DFT results

Hg2Cd2Se2TeS in Cmm2 was studied in Stillinger-Weber (force field), where its mixing energy relative to HgCdSeTe and HgCdSeS in the Pmm2 structure equals 8.331 meV atom⁻¹.
The (001) facet of C11b niobium disilicide (12.3 Å film) was studied in PBEsol, where its average nearest-neighbor distance equals 2.567 Å, its film thickness measured between the outermost atomic centers equals 10.36 Å and its minimum atomic pair distance r$_{min}$ equals 2.513 Å.
The (010) facet of Ta$_{2}$O$_{5}$ (tantala) in Cmmm (6.6 Å film) was studied in vdW-DF2, where its calculated bandgap energy equals 1.79 eV. In the lab, Ta2O5 (phase not stated) shows a band gap of 4.0 eV (n-type).
Within PET-MAD-S 1.6 (machine-learned potential), the (0001) facet of β-silicon nitride in P6$_{3}$/m (7.3 Å film) is found to have a surface formation energy of 3.00 J m⁻². Measurements on Si3N4 (phase not stated) find a mean surface energy of 1.8 J/m² (clean powder).
Within rev-vdW-DF2, indium gallium antimonide (InGa$_{3}$Sb$_{4}$) in P$\bar{4}$3m is found to have a formation energy from the elements of -0.10 eV atom⁻¹.
Within PBEsol, the (010) facet of W-Mo compound WMo in Cmmm (4.4 Å film) is found to have an average nearest-neighbor distance of 2.564 Å, a film thickness measured between the outermost atomic centers of 2.027 Å and a minimum atomic pair distance r$_{min}$ of 2.564 Å.
The V$_{\mathrm{Mn}}^{0}$ defect (site 1 of 2) in alpha-manganese sesquioxide in Ia$\bar{3}$ (40-atom cell, Mn-rich) was studied in BLYP (remark: doubtful: it includes the strain energy of another functional's geometry), where its E$_{f}$ equals 2.33 eV.
Within LDA, the (11$\bar{2}$0) facet of NbP (niobium phosphide) in P$\bar{6}$m2 (10.0 Å film) (remark: doubtful: it includes the strain energy of another functional's geometry) is found to have a surface formation energy of 2.66 J m⁻².
The (110) facet of rock-salt zirconium monocarbide in Fm$\bar{3}$m (10.0 Å film) was studied in LDA (remark: doubtful: it includes the strain energy of another functional's geometry), where its surface formation energy equals 3.61 J m⁻². As measured, ZrC (Fm-3m) has a mean surface energy of 0.9 J/m².
The (11$\bar{2}$0) facet of Ba$_{2}$Ag$_{2}$PBi in P$\bar{6}$m2 (4.7 Å film) was studied in PBEsol, where its E$_{vac}$ − E$_{CBM}$ equals 2.79 eV.
Within RPBE, tantalum molybdenum iridium silicide (TaMoIr$_{2}$Si$_{2}$) in Pmc2$_{1}$ is found to have a N(E) within ~0.4 eV of E$_{F}$ of 0.498 states/eV per atom, a near-E$_{F}$ spin polarization of 0.78 % and a largest local magnetic moment (spin contribution) of 0.299 μB.
Within SevenNet-l3i5 (machine-learned potential), YRh5 in P6/mmm is found to have a volume per atom of 17.2 Å³ per atom. When YRh5 (P6/mmm) is measured, the volume is 16.38 Å³/atom (diffraction).
Within r²SCAN, In$_{2}$SbBi in P4mm (remark: doubtful) is found to have a N(E) within ~0.4 eV of E$_{F}$ of 0.244 states/eV per atom.
Within PBEsol, the (0001) facet of gallium aluminum oxide (GaAlO$_{3}$) in R$\bar{3}$ (8.8 Å film) is found to have an E$_{vac}$ − E$_{CBM}$ of 2.96 eV.
Within SevenNet-0 (machine-learned potential), LiYGa4 in P-6m2 is found to have a volume per atom of 18.8 Å³ per atom. In the lab, LiYGa4 (P-6m2) shows a volume of 18.48 Å³/atom (diffraction).
Within PBE, Au$_{2}$P$_{3}$TeI$_{2}$ in Pm is found to have a N(E) within ~0.4 eV of E$_{F}$ of 0.445 states/eV per atom.
A neutral S vacancy (site 3 of 4) in TaW2MoS8 in P-6m2 (36-atom cell) was studied in GFN1-xTB (tight binding), where its N(E) within ~0.4 eV of E$_{F}$ equals 0.236 states/eV per atom.
Within PBEsol, the (110) facet of AuCu I (12.0 Å film) is found to have an electron work function of 5.01 eV.
Within rev-vdW-DF2, a (10-10) film of Sc2VN3 (about 8 Å thick ({211} on the underlying cubic axes), with Lu for the outermost Sc) is found to have a N(E) within ~0.2 eV of E$_{F}$ of 0.401 states/eV per atom, a near-E$_{F}$ spin polarization of 36.05 % and a largest local magnetic moment (spin contribution) of 0.264 μB.
A freestanding sheet of orthorhombic tungsten telluride (2 layers) was studied in PBE+D3(BJ), where its average nearest-neighbor distance equals 2.742 Å, its out-of-plane distance between the outermost atoms equals 11.05 Å and its average layer spacing d$_{avg}$ equals 6.870 Å.
Within PBEsol, the V$_{\mathrm{Li}}^{0}$ defect (next to 4 In and 4 Li) in Li-Ag-In compound Li$_{2}$AgIn in F$\bar{4}$3m (32-atom cell) is found to have a N(E) within ~0.4 eV of E$_{F}$ of 0.336 states/eV per atom.
Within PBEsol+D3(BJ), the (100) facet of AgInSe$_{2}$ (silver indium diselenide) in P4/nmm (3.9 Å film) is found to have a N(E) within ~0.2 eV of E$_{F}$ of 0.230 states/eV per atom.
Within r²SCAN, TiCd in P4/nmm (remark: doubtful: it includes the strain energy of another functional's geometry) is found to have a formation energy from the elements of -0.07 eV atom⁻¹.
The In$_{\mathrm{Si}}$ defect (next to 3 C) in GeSi$_{2}$C$_{2}$ in R3m (8.33% In) was studied in PBEsol, where its cell length a equals 3.257 Å, its lattice parameter c equals 41.81 Å, its mean dopant–neighbour distance over the 3 closest atoms equals 2.202 Å and its ΔV$_{atom}$/V$_{atom}$ equals 3.519 %.